Computed values

[GGA-PBEsol] Co₂Ge₃Hf₃W (No. 38): atomic volume = 15.4 A^3/atom
[PET-OMat-S (machine-learned potential)] PbS₅Sn₄ (No. 79): atomic volume = 25.4 A^3/atom
[SevenNet-0 (machine-learned potential)] Al₂Ti (No. 65): atomic volume = 16.0 A^3/atom; vs expt.: volume = 16.09 Å³/atom (diffraction)
[r²SCAN] CuF₆Sr₂ (No. 64), -1% uniaxial strain along [100]: atomic volume = 14.9 A^3/atom; vs expt.: unstrained CuF6Sr2 (Cmce): volume = 14.88 Å³/atom (diffraction)